Calculations on Al3InP3As (space group Pmm2, no. 25) with r2SCAN+D3(BJ) yield an average volume per atom of 22.0 Å³/atom.
Calculations on InPdAu2Sb (space group P3m1, no. 156) with DFT-PBEsol yield an average volume per atom of 21.2 Å³/atom.
Calculations on ZnCuBa2 (space group R3m, no. 160) (at 4.5 GPa) with hybrid DFT (HSE06) yield an average volume per atom of 29.5 Å³/atom.
With DFT (r2SCAN), we obtain for Al2Ga2AsSb3 (space group P3m1, no. 156) (+2% biaxial strain in the (11-20) plane) an average volume per atom of 28.5 Å³/atom.
With DFT (LDA), we obtain for InCa4 (space group I4/m, no. 87) an average volume per atom of 34.0 Å³/atom.
Calculations on InNbTiHf (space group P4mm, no. 99) with r2SCAN+SOC yield an average volume per atom of 19.6 Å³/atom.
When unstrained InTe (Fm-3m) is measured, the volume is 29.22 Å³/atom (diffraction). With MACE-MPA-0 (machine-learned potential), we obtain for indium(II) telluride (InTe) (space group Fm-3m, no. 225) (-1.2% biaxial strain in the (111) plane) an average volume per atom of 30.9 Å³/atom.
Calculations on NiIrZrMg (space group F-43m, no. 216) with PET-OMat-S (machine-learned potential) yield an average volume per atom of 16.0 Å³/atom.
Calculations on Ag4MgCaSe8 (space group I-4, no. 82) with hybrid DFT (HSE06) yield an average volume per atom of 23.7 Å³/atom.
With r2SCAN+rVV10, we obtain for TiSTe (space group P-3m1) (-1.5% biaxial strain in the (0001) plane) an average volume per atom of 22.4 Å³/atom.
Calculations on NiCoZrSi2 (space group I-4m2, no. 119) (-1% uniaxial strain along [001]) with AM05 yield an average volume per atom of 13.2 Å³/atom.
With MACE-MPA-0 (machine-learned potential), we obtain for TiZn2Sb (space group I-4m2) an average volume per atom of 17.0 Å³/atom.
Calculations on TiHf4Sc (space group Amm2, no. 38) (-2.4% biaxial strain in the (100) plane) with hybrid DFT (HSE06) yield an average volume per atom of 21.3 Å³/atom.
Calculations on Ag2MgSiTe4 (space group I-4, no. 82) with hybrid DFT (HSE06) yield an average volume per atom of 31.4 Å³/atom.
With hybrid DFT (HSE06), we obtain for LaY (space group P-3m1, no. 164) an average volume per atom of 36.5 Å³/atom.
Experimentally, AlN (P63mc) at ambient pressure has a volume of 10.43 Å³/atom (diffraction). Calculations on aluminium nitride (AlN) (space group P42/mnm, no. 136) (at 6 GPa) with DFT-PBEsol yield an average volume per atom of 10.6 Å³/atom.
With DFT (r2SCAN), we obtain for AlIn2N3 (space group Imm2) an average volume per atom of 13.7 Å³/atom.
When CdIn2S4 (Fd-3m) is measured, the volume is 22.48 Å³/atom (diffraction). Calculations on cadmium thioindate (CdIn2S4) (space group P-42m, no. 111) with HSE03 yield an average volume per atom of 26.3 Å³/atom.
Calculations on LaCoNiGa5 (space group Imm2) with r2SCAN+rVV10 yield an average volume per atom of 16.6 Å³/atom.
With HISS, we obtain for CuNiGe3O8 (space group Cm) (-2.25% biaxial strain in the (100) plane) an average volume per atom of 9.8 Å³/atom.
With PET-MAD-S 1.6+D3(BJ) (machine-learned potential), we obtain for Te2As2S (space group R-3m, no. 166) (at 4 GPa) an average volume per atom of 23.4 Å³/atom.
Experiment gives unstrained CrSi2 (P6422) a volume of 12.02 Å³/atom (diffraction). Calculations on C40 chromium disilicide (+4.5% uniaxial strain along [11-20]) with DFT (LDA) yield an average volume per atom of 11.8 Å³/atom.
With HISS, we obtain for Ga4Al3Sb7 (space group R3m) an average volume per atom of 28.6 Å³/atom.
Experimentally, CdSe (P63mc) has a volume of 28.05 Å³/atom (diffraction). Calculations on wurtzite cadmium(II) selenide with TPSS yield an average volume per atom of 29.8 Å³/atom.
Calculations on GaTi3N (space group P4/mbm, no. 127) with DFT-PBEsol yield an average volume per atom of 13.4 Å³/atom.
Calculations on Mg6PtIn2 (space group P-62m) with DFT-PBEsol yield an average volume per atom of 20.9 Å³/atom.
With MS-B86bl, we obtain for HfSc4Mg3 (space group P4/mmm, no. 123) an average volume per atom of 23.9 Å³/atom.
Calculations on Ga2AlP2Sb (space group Cm, no. 8) (+1% biaxial strain in the (100) plane) with PET-OMAD-S (machine-learned potential) yield an average volume per atom of 23.0 Å³/atom.
With DFT (r2SCAN), we obtain for CuNiPtSc (space group Pmmm, no. 47) an average volume per atom of 13.9 Å³/atom.
In the lab, unstrained TeO3 (R-3c) shows a volume of 11.35 Å³/atom (diffraction). With DFT-PBEsol, we obtain for tellurium(VI) oxide (TeO3) (space group R-3c, no. 167) (-2% biaxial strain in the (0001) plane) an average volume per atom of 11.4 Å³/atom.
With DFT-PBEsol, we obtain for Zr2HfN (space group C2, no. 5) (+0.5% uniaxial strain along [100]) an average volume per atom of 17.5 Å³/atom.
With optB88-vdW, we obtain for LaHfAs (space group P4/nmm) an average volume per atom of 24.8 Å³/atom.